Q: What does r2SCAN+DMFT at 600 K with a fixed double counting, paramagnetic give for NbTi<sub>2</sub>Si [P4<sub>2</sub>/n, no. 86] (double counting: fixed, bands: r2scan, kelvin: 600)?
A: The gap in the paramagnetic DMFT spectral function is 0.0 eV, the correlation-induced mass enhancement calculated with DMFT is 1.15, the Sommerfeld coefficient γ per formula unit from DMFT is 7.7 mJ/(mol K²), the long-time local moment from DMFT is 0.14 μB and the DMFT instantaneous local magnetic moment is 1.74 μB.

Q: What does DFT-r2SCAN give for AlSI [P2<sub>1</sub>/m, no. 11]?
A: The bulk modulus B is 9 GPa.

Q: What does diffusion Monte Carlo on cohesion (with LDA's fixed nodes, against r2SCAN+rVV10) give for orpiment (As<sub>2</sub>S<sub>3</sub>)?
A: The DMC correction to the cohesive energy is -0.13 eV/atom.

Q: What does r2SCAN+rVV10 give for rock salt LiCl?
A: The net magnetic moment μ is 0.00 μ_B/atom.

Task: estimate the DFT-PBEsol result for β-Mg<sub>24</sub>Y<sub>5</sub> (along: 1 0 0).
Answer: ideal strength in tension 6.4 GPa and tensile strain at maximum stress 16 %

Task: estimate the DFT-r2SCAN result for KTe<sub>3</sub>O<sub>6</sub>F [R-3, no. 148].
Answer: mean atomic volume 16.6 Å^3/atom
In the lab, KTe3O6F (R-3) shows a volume of 16.26 Å³/atom (diffraction).

Task: estimate the DFT-r2SCAN result for ordered CuGa<sub>0.5</sub>Al<sub>0.5</sub>S<sub>2</sub>(101) surface [I-4, no. 82].
Answer: surface energy σ 0.57 J/m2

Q: What does DFT-r2SCAN give for Al<sub>3</sub>Ni<sub>2</sub>La [P6/mmm, no. 191]?
A: The rigidity modulus is 64 GPa and the Young's modulus E is 161 GPa.

Task: estimate the DFT-r2SCAN result for Mg<sub>5</sub>Li<sub>3</sub>GeSb<sub>3</sub>(0001) surface [R3m, no. 160].
Answer: surface energy σ 0.48 J/m2

Q: What does HSE06 fit to orders give for FeNa<sub>3</sub>O<sub>3</sub> [Cc, no. 9] (transition: Curie)?
A: The T<sub>C</sub>^MFA (HSE06 total-energy mapping) is 482 K, the Curie–Weiss temperature Θ<sub>CW</sub> from a spin-model fit to HSE06 energies of magnetic orders is -482 K and the HSE06 spin-wave bandwidth from exchange constants fitted to magnetic orderings is 50 meV.

Task: estimate the derived from AFQMC on cohesion (with the RPA's size correction) result for SnBaO<sub>3</sub> [R-3, no. 148].
Answer: correlation contribution to E<sub>coh</sub> 2.16 eV/atom

Task: estimate the DFT-r2SCAN result for Bi<sub>2</sub>O<sub>3</sub> [P-3m1, no. 164].
Answer: ΔE<sub>f</sub> -1.18 eV/atom
Experimentally, Bi2O3 (P21/c) has a formation enthalpy of -138 kcal/mol (298 K).

Task: estimate the r2SCAN+DMFT at 600 K with a fixed double counting result for Sc3MgCo8 [R3m].
Answer: magnetic-ion share of the DMFT DOS at the gap edge where that share is smaller (0 if gapless or if a wide band sets the gap) 0.00 %

Q: What does DFT-PBEsol give for Ti<sub>4</sub>As<sub>3</sub> [I-43d, no. 220]?
A: The rigidity modulus is 82 GPa and the Young's modulus E is 207 GPa.

Task: estimate the DFT-r2SCAN result for Ti<sub>2</sub>ZrO [Cmmm, no. 65].
Answer: volumetric mass density 5.69 g/cm3, E<sub>compound</sub> − E<sub>competing</sub> phases -33 meV per atom, cohesive energy 6.03 eV/atom and Fermi-level density of states 0.57 per eV per atom

Task: estimate the DFT-HSE06 result for ZrZnN<sub>2</sub> [I4<sub>1</sub>/amd, no. 141].
Answer: computed E<sub>g</sub> (direct) 2.55 eV

Q: What does DFT-r2SCAN give for FeCo7 [Im-3m]?
A: The bulk modulus B is 208 GPa.

Q: What does r2SCAN+U give for the (100) surface of Ni2SiO4 [Fd-3m]?
A: The surface energy σ is 1.62 J/m2.

Q: What does DFT-r2SCAN give for KSmO2 [R-3m]?
A: The mean atomic volume is 17.1 Å^3/atom.

Task: estimate the PBEsol+DMFT at 600 K result for CoZn<sub>3</sub>Ca<sub>8</sub>Si<sub>8</sub>O<sub>28</sub> [P-4, no. 81].
Answer: magnetic-ion contribution to the states at the poorer edge of that gap 5 %

Q: What does DFT-HSE06 give for Mg2SeS [P-4m2]?
A: The computed E<sub>g</sub> is 3.83 eV.

Q: What does DFT-r2SCAN give for the intermetallic Y₂MnRu₃(0001) surface [P6₃/mmc]?
A: The surface energy σ is 1.69 J/m2.

Q: What does DFT-PBEsol give for Ni<sub>5</sub>Ca [P6/mmm, no. 191]?
A: The volumetric mass density is 7.02 g/cm3 and the Fermi-level density of states is 1.18 per eV per atom.
Measurements on it find a density of 6.5 g/cm³.

Task: estimate the r2SCAN+U+rVV10 result for Mn<sub>2</sub>CdI<sub>6</sub> [P-31m, no. 162].
Answer: computed E<sub>g</sub> (direct) 2.67 eV